formula	symmetry	system	method	remark	mean atomic volume [Å^3/atom]	observed
SnHg3S4	No. 215	-	r2SCAN+SOC	-	27.6	-
NiAg4Al5	No. 156	(0001) biaxial strain, ε = -1%	PET-OMat-S (machine-learned potential)	-	15.9	-
Pt3Se	No. 63	at a pressure of 4 GPa	DFT-r2SCAN	-	16.5	-
AgAuN2O6	No. 3	-	DFT-PBEsol	-	13.2	-
MnAu5	No. 65	-	DFT-HSE06	-	17.4	-
Cu2In4AsPSe4	C222	-	DFT-PBEsol	-	24.9	-
Ta3Nb2CN4	P3m1	-	SG4	-	10.7	-
C18H14O2Se2	No. 2	-	rVV10	-	10.6	-
SiSSe	No. 25	-	HSE06+D3	-	23.7	-
GeO2	No. 4	-	DFT-PBEsol	doubtful	16.3	GeO2 (P42/mnm): volume 9.26 Å³/atom (diffraction)
In4GaP4Bi	No. 160	(0001) biaxial strain, ε = -3%	PET-MAD-S 1.6 (machine-learned potential)	-	25.7	-
GeAsSe	No. 52	under uniaxial strain of +3% in the [100] direction	rev-vdW-DF2	-	26.0	unstrained GeAsSe (Pnna): volume 24.94 Å³/atom (diffraction)
MgCdSn4O6	No. 6	(001) biaxial strain, ε = -2%	r2SCAN+D3(BJ)	-	17.1	-
Ba2BiCl	No. 166	-	DFT-HSE06	-	41.4	-
ZrSn2S3Se3	Cm	-	rev-vdW-DF2	-	24.6	-
ordered Mg0.5Hg0.5O	No. 59	-	DFT-r2SCAN	-	12.4	-
BiZnSbO	No. 129	-	MACE-MPA-0 (machine-learned potential)	-	20.4	-
C12H12N2Se2	No. 2	at a pressure of 3 GPa	rVV10	-	9.2	-
Ti2Co5NiAl4	No. 139	under uniaxial strain of +0.5% in the [001] direction	SevenNet-0 (machine-learned potential)	-	12.3	-
Ge3S2Te4	No. 156	at a pressure of 2 GPa	DFT (LDA)	-	22.9	-
CrPd2Ni	No. 119	-	DFT-r2SCAN	doubtful	13.7	-
Sc3Ru4Sb	R-3m	-	SevenNet-0 (machine-learned potential)	-	16.4	-
Ir2CuAl4	No. 166	-	GAM	-	14.8	-
GeSiCSn	I212121	-	DFT-PBEsol	-	17.8	-